[r2SCAN] B-type Y2O3: bulk modulus = 154 GPa; vs expt.: bulk modulus 155 GPa (powder, pressure-volume equation of state)